Calculated properties

Task: estimate the r2SCAN-L result for SnCo (space group Pm-3m, No. 221).
Answer: cell volume per atom 15.6 Å^3/atom

Q: What does r2SCAN give for AlB2-type PuB2 (space group P6/mmm) (remark: not the ground state)?
A: The cell volume per atom is 11.8 Å^3/atom.
In the lab, it shows a volume of 11.57 Å³/atom (diffraction).

Task: estimate the N12 result for Zn3IrTa4 (space group Pmmm, No. 47).
Answer: mean density of states in a window of roughly ±0.2 eV centred on E_F 0.530 states/eV per atom

Q: What does LDA give for RuMn4Hf5 (space group P4/mmm, No. 123) (remark: doubtful)?
A: The Voigt–Reuss–Hill shear modulus is 77.65 GPa, the aggregate Young's modulus Y (VRH) is 204.2 GPa, the elastic tensor component C11 is 337.0 GPa, the elastic tensor component C12 is 102.1 GPa, the elastic tensor component C13 is 108.5 GPa and the elastic tensor component C33 is 341.9 GPa.

Q: What does r2SCAN give for Zn3Hg3S4Se2 (space group P3m1, No. 156) (uniaxially strained by +0.75% along [11-20])?
A: The cell volume per atom is 23.8 Å^3/atom.

Q: What does LAK give for NbTaN (space group P4/nmm, No. 129)?
A: The ΔE_f is -0.76 eV atom⁻¹.

Task: estimate the evGW0@r2SCAN result for SbInO3 (space group Pnma, No. 62) ([010], [001] shear strain component = +2.4%).
Answer: calculated band gap E_g 3.10 eV

Task: estimate the PET-OMat-S (machine-learned potential) result for Na2CdSiSeS3 (space group Cmc21).
Answer: ΔE_f -0.86 eV atom⁻¹

Q: What does r2SCAN give for MoTi2HfC2N2 (space group P1, No. 1)?
A: The mean density of states in a window of roughly ±0.4 eV centred on E_F is 0.344 states/eV per atom and the E − E(Imm2 ordering) is -5.928 meV atom⁻¹.

Q: What does r2SCAN give for Pd2LiCs3H4 (space group Amm2, No. 38)?
A: The calculated band gap E_g is 0.47 eV.

Q: What does r2SCAN give for AlZn2Ni (space group P6_3/mmc, No. 194) (at the lattice parameters of PtZn2Al)?
A: The mean nearest-neighbor separation is 2.527 Å and the Ni-site bond length averaged over the 11 nearest neighbours is 2.671 Å.

Q: What does r2SCAN give for NiCa2O4 (space group I4/mmm, No. 139) (AFM, alternating (001) planes)?
A: The lattice parameter a is 3.692 Å, the unit-cell parameter c is 11.69 Å, the volumetric mass density is 4.228 g/cm^3 and the mean nearest-neighbor separation is 1.987 Å.